DFT results

Task: estimate the PBE+D3(BJ) result for NdLaBr4 (No. 12).
Answer: length of lattice vector a 13.00 Å, unit cell dimension b 3.688 Å, lattice constant c 7.458 Å, mass density 5.845 g/cm3, mean nearest-neighbour distance 3.132 Å and cell angle beta (conventional cell) 106.7 °

Task: estimate the DFT (PBE) result for a Bi-on-Ti substitution (Bi_Ti) in ordered Hf0.5Ti0.5O2 (No. 119) (1 of 5 replaced).
Answer: length of lattice vector a 3.951 Å, lattice constant c 10.40 Å, average distance from the impurity site to the 6 nearest atoms 2.215 Å and lattice volume change on a per-atom basis 4.571 %

Q: What does DFT (PBE) give for S substituting for N (site 6 of 8) in GeSi2N4 (Pm) (1 in 16)?
A: The length of lattice vector a is 7.688 Å, the unit cell dimension b is 2.978 Å, the lattice constant c is 8.022 Å, the average distance from the impurity site to the 3 nearest atoms is 2.302 Å and the lattice volume change on a per-atom basis is 0.965 %.

Task: estimate the DFT (PBEsol) result for Cr substituting for Nb in NbP (P-6m2) (under +1.5% of biaxial strain in the (0001) plane, 5.56% Cr).
Answer: length of lattice vector a 3.340 Å, lattice constant c 3.257 Å, average distance from the impurity site to the 6 nearest atoms 2.449 Å and lattice volume change on a per-atom basis -0.795 %

Q: What does DFT (PBEsol) give for Cr3CuN (No. 221)?
A: The length of lattice vector a is 3.741 Å, the mass density is 7.409 g/cm3, the mean nearest-neighbour distance is 2.025 Å and the average distance from N to its 6 nearest neighbors is 1.870 Å.

In experiments on NiSi (Pnma), a = 5.175, b = 3.332, c = 5.609 Å (diffraction, on the paper's own axes).
Task: estimate the DFT (PBE) result for MnP-type NiSi (Pnma).
Answer: length of lattice vector a 5.157 Å, unit cell dimension b 3.384 Å and lattice constant c 5.599 Å

Experiment gives AlTaO4 (C2/m) a = 12.135, b = 3.776, c = 6.449 Å (database entry for the structure in Z. Anorg. Allg. Chem. 596, on the paper's own axes). Experiment gives AlTaO4 (alumotantite, Pbcn) a density of 7.47 g/cm³.
Q: What does DFT (PBEsol) give for aluminium tantalate (AlTaO4) (No. 12)?
A: The length of lattice vector a is 12.19 Å, the unit cell dimension b is 3.792 Å, the lattice constant c is 6.467 Å, the mass density is 6.347 g/cm3, the mean nearest-neighbour distance is 1.871 Å and the cell angle beta (conventional cell) is 107.7 °.

Measurements on Ge (P63/mmc) find a = 3.986, c = 6.577 Å (nanostructure, synchrotron X-ray diffraction). Measurements on Ge (diamond cubic, Fd-3m) find a density of 5.323 g/cm³ (293 K).
Task: estimate the DFT (PBEsol) result for 2H-germanium.
Answer: length of lattice vector a 4.007 Å, lattice constant c 6.600 Å, mass density 5.258 g/cm3, mean nearest-neighbour distance 2.457 Å and shortest distance between non-H atoms 2.457 Å

Task: estimate the DFT (PBEsol) result for Ga2S2Se (No. 9).
Answer: length of lattice vector a 11.30 Å, unit cell dimension b 6.557 Å and lattice constant c 7.046 Å

Measurements on Ag3O4 (P21/c) find a = 3.579, b = 9.208, c = 5.677 Å (X-ray diffraction, on the paper's own axes).
Task: estimate the DFT (PBEsol) result for trisilver tetroxide (Ag3O4) (No. 14).
Answer: length of lattice vector a 3.611 Å, unit cell dimension b 9.169 Å, lattice constant c 5.620 Å, mass density 7.145 g/cm3, mean nearest-neighbour distance 2.027 Å and cell angle beta (conventional cell) 104.5 °

Q: What does DFT-LDA give for a Cu-on-Pt substitution (Cu_Pt) in K2PtS2 (No. 12) (1 of 7 replaced)?
A: The length of lattice vector a is 7.749 Å, the unit cell dimension b is 9.151 Å, the lattice constant c is 3.569 Å, the average distance from the impurity site to the 4 nearest atoms is 2.299 Å and the lattice volume change on a per-atom basis is -0.367 %.

Q: What does PBE+D3(BJ) give for MoAsI (R3m)?
A: The length of lattice vector a is 3.404 Å, the lattice constant c is 19.05 Å, the mass density is 7.758 g/cm3, the mean nearest-neighbour distance is 2.621 Å and the mean interlayer d-spacing is 6.352 Å.